Computed values

| Formula | Symmetry | System | Theory | Remark | Result | measured |
|---|---|---|---|---|---|---|
| MgCu2TiO4 | I-4 | - | DFT-PBEsol | doubtful: the gap is so narrow that the bands may be inverted | hole conductivity effective mass (directional harmonic mean) 3.238 mₑ | - |
| WRh2Al | P4/mmm | -1% biaxial strain in the (100) plane | DFT-r2SCAN | - | atomic volume 14 Å^3/atom | - |
| Cu₂C₂N₂SeS | Pm, No. 6 | - | DFT-r2SCAN | - | CBM effective mass 1.77 mₑ | - |
| FePtF₆ | P3̄1c, No. 163 | FM | DFT-r2SCAN | - | atomic volume 12 Å^3/atom | - |
| C₄₆H₄₄N₆O₂ | P1̄, No. 2 | - | rVV10 | - | atomic volume 9 Å^3/atom | volume = 9.35 Å³/atom (100 K, diffraction) |
| Al₂IrCrO₈ | Cmmm, No. 65 | - | DFT-PBEsol | - | electronic DOS in a window of about ±0.4 eV centered on the Fermi energy 0.445 states/eV per atom; spin polarisation in the vicinity of the Fermi level 22.92 %; maximum local spin moment 1.535 μB | - |
| Co₂Al₂Cu | R3m, No. 160 | - | MACE-MPA-0 (machine-learned potential) | - | E_f -0.1 eV per atom | - |
| O | P4₁2₁2, No. 92 | at a pressure of 6 GPa | SCAN+rVV10 | - | atomic volume 12 Å^3/atom | - |
| Ti₂Pt₃S₃Se₇ | P3m1, No. 156 | at a pressure of 3 GPa | r2SCAN+D3(BJ) | - | electronic DOS in a window of about ±0.4 eV centered on the Fermi energy 0.257 states/eV per atom | - |
| Cd₂Al₂Se₃Te₂ | P3̄m1, No. 164 | (0001) biaxial strain, ε_∥ = +3%, ε_⊥ = 0 | r2SCAN0 | - | calculated electronic band gap 2.8 eV | - |
| CS₂ | Pbcn, No. 60 | - | HSE06+D3 | - | unit-cell parameter a 6.096 Å; b lattice parameter 8.017 Å; c lattice constant 7.448 Å; density ρ 1.389 g/cc; mean nearest-neighbour (NN) spacing 1.542 Å | CS2 (phase not stated): density = 1.5539 g/cm³ (157.5 K) |
| BaSrRu₂O₆ | Imm2, No. 44 | under uniaxial strain of -0.75% in the [001] direction | DFT-r2SCAN | - | unit-cell parameter a 5.635 Å; b lattice parameter 7.948 Å; c lattice constant 5.614 Å; density ρ 6.909 g/cc; mean nearest-neighbour (NN) spacing 2.115 Å; shortest Sr–X distance (X in the first shell) 2.552 Å | - |
| CsPbH | P2₁/m, No. 11 | - | PET-MAD-S 1.6 (machine-learned potential) | without LO-TO splitting | highest-frequency Γ mode without LO–TO splitting 1377 cm-1 | - |
| Sr3Mg2Ag2P4 | P-3m1 | - | TASK | - | hole conductivity effective mass (directional harmonic mean) 0.195 mₑ | - |
| Pd7Ag | Fm-3m | - | DFT-r2SCAN | - | atomic volume 15 Å^3/atom | - |
| AgInSe₂ | Fd3̄m, No. 227 | - | PET-MAD-S 1.6 (machine-learned potential) | - | bulk modulus B 65 GPa | AgInSe2 (chalcopyrite, I-42d): bulk modulus = 42 GPa |
| Ge3SiC4 | P-6m2 | - | r2SCAN+rVV10 | - | atomic volume 15 Å^3/atom | - |
| MnMo | P4/nmm, No. 129 | constrained to the MnCr lattice | DFT-r2SCAN | - | net spin moment 0.7 μB/atom | - |
| Nb₂Re₂S₇Te | Pm, No. 6 | under uniaxial strain of +0.5% in the [010] direction | HLE17 | - | CBM effective mass 6.57 mₑ | - |
| beta-Ge₃N₄ | P6₃/m, No. 176 | under biaxial strain of +2% in the (112̄0) plane | DFT-r2SCAN | - | hole conductivity effective mass (directional harmonic mean) 1.581 mₑ; total energy per atom referenced to zero strain 10.47 meV atom⁻¹; average in-plane normal stress (+ tensile, − compressive) 6.905 GPa | - |
| AgCu₂PTe₄ | P1, No. 1 | - | PET-OMat-S (machine-learned potential) | - | v_t (polycrystal) 1.376 km s⁻¹; θ_D from the mean sound velocity 153.2 K | - |
| Ag₂SnS₂Te | Cmc2₁, No. 36 | uniaxial strain ∥ [100]: +1.5%, transverse dimensions constant | DFT-r2SCAN | - | total energy per atom referenced to zero strain 1.161 meV atom⁻¹; uniaxial stress (tension positive) 0.960 GPa | - |
| Mo₆SnPb | Pm3̄, No. 200 | - | r2SCAN+rVV10 | - | electronic DOS in a window of about ±0.2 eV centered on the Fermi energy 0.553 states/eV per atom | - |
| Mg3NbAu4 | P4/mmm | -1% biaxial strain in the (001) plane | DFT-PBEsol | - | atomic volume 17 Å^3/atom | - |
| Cs2NaVClF5 | I4mm | spins alternating (001) planes | DFT-PBEsol | - | density ρ 4.158 g/cc; mean nearest-neighbour (NN) spacing 2.264 Å | - |
| Sr₂HgGe | Fm3̄m, No. 225 | - | TASK | - | median optical transition energy 1.063 eV | - |
| CdLaPd₂ | R3̄m, No. 166 | - | DFT-r2SCAN | - | atomic volume 22 Å^3/atom | - |
| Nb₂Ti₃V₄ | P3̄m1, No. 164 | (0001) biaxial strain, ε_∥ = +2%, ε_⊥ = 0 | AM05 | - | electronic DOS in a window of about ±0.2 eV centered on the Fermi energy 1.242 states/eV per atom | - |
| Ag₂NiSn | P3m1, No. 156 | - | PET-OMat-S (machine-learned potential) | without LO-TO splitting | highest-frequency Γ mode without LO–TO splitting 222 cm-1 | - |
| In₂Ga₂B₄AsP₇ | P1, No. 1 | P1-type order, 25% pairs of dissimilar atoms | DFT-PBEsol | - | atomic volume 17 Å^3/atom | - |
| Ba₂Cu₂Cd₂Te₅ | C2/m, No. 12 | - | GAM | - | CBM effective mass 0.13 mₑ | - |
| Ti2RuNi2Pt5 | P4/mmm | - | DFT-r2SCAN | - | atomic volume 14 Å^3/atom | - |